Benchmark for C6H18Cl2MnN18O4 (P3)

### Volume
| source | value | notes |
|---|---|---|
| r2SCAN+rVV10 | 9.31 Å³/atom | calculated |
| lab | 9.85 Å³/atom | 296 K, diffraction |